Formula  Symmetry  System  measured  Method  Remark  Volume [Å³/atom]
NiAs-type BaO  -  at a pressure of 4 GPa  -  DFT (PBEsol)  -  19
AlB3P4  #160  -  -  DFT (r2SCAN)  -  14
AlMnPdPt  #216  at a pressure of 4 GPa  -  CHGNet 0.3.0 (machine-learned potential)  -  14
CoTiV3Zr  #160  -  -  PET-OMat-S (machine-learned potential)  -  15
CuNi2Sn  #123  -  CuNi2Sn (Fm-3m): volume 13.05 Å³/atom (diffraction)  MS1  -  13
LiSb3O4Br2  Amm2  -1% biaxial strain in the (100) plane  -  DFT (PBEsol)  -  17
HfSSe2TeZr  #6  -0.75% isotropic strain within the (100) plane  -  rev-vdW-DF2  -  26
C20H16  P-1  at 4.5 GPa  C20H16 (P-1) at ambient pressure: volume 9.36 Å³/atom (143 K, diffraction)  r2SCAN+D3(BJ)  -  7
TiB  Pnma  +3% uniaxial strain along [100]  unstrained TiB (Pnma): volume 10.67 Å³/atom (diffraction)  DFT (PBEsol)  -  11
ClNU  #129  -  volume 17.97 Å³/atom (diffraction)  HSE06+D3(BJ)  -  17
CaNi4Sb2  #166  -  -  DFT (r2SCAN)  -  17
CuGa2Te4  #111  -  -  DFT (PBEsol)  -  28
Cs3AsF6  Fm-3m  -  -  WC  -  22
Co5Ge3Ni  #193  -  -  PET-OMat-S (machine-learned potential)  -  12
CrNZr2  #194  -  -  DFT (r2SCAN)  not the ground state  16
MoSe3TeW  #164  -  -  r2SCAN+rVV10  -  22
Mo3NbS3Se5  #156  at a pressure of 1 GPa  -  GFN1-xTB (tight binding)  doubtful: it relaxed to a cell whose proportions differ from the given one's by over 8%  18
Cr3MgSe8V  #160  -  -  DFT (r2SCAN)  -  22
VPt3Se6Te2  P3m1  -1% uniaxial strain along [11-20]  -  r2SCAN+D3(BJ)  -  22
Rb2PdF3I  Amm2  -  -  DFT (r2SCAN)  -  24
Ga5SiSr5  #187  -  -  DFT (PBEsol)  -  26
Au2Ta  #191  -  -  optB86b-vdW  -  17
C2SiSnTi4  #187  +1% [11-20] uniaxial strain  -  r2SCAN+D3(BJ)-ATM  -  14
AlN2Sc  #8  -  -  MACE-MPA-0 (machine-learned potential)  -  10
Ba2ZrS2Te2  I4/mmm  +1.5% uniaxial strain along [001]  -  hybrid DFT (HSE06)  -  32
211 MAX phase AlCTa2  -  at a pressure of 5 GPa  -  r2SCAN+SOC  -  14
La4SbS7  P-4m2  -  -  SevenNet-0 (machine-learned potential)  -  24
CHfNZr  #99  -  -  PET-OMat-S (machine-learned potential)  -  12
ilmenite CdO3Sn  -  -  -  SevenNet-0 (machine-learned potential)  -  14
Pb3Se2SnTe2  #123  -1.5% [110] uniaxial strain  -  DFT (r2SCAN)  -  31
4H-Ag  #194  +1% [11-20] uniaxial strain  unstrained Ag (P63/mmc): volume 18.04 Å³/atom (diffraction)  DFT (r2SCAN)  -  17
Al3CuPt4  #10  -  -  DFT (r2SCAN)  -  14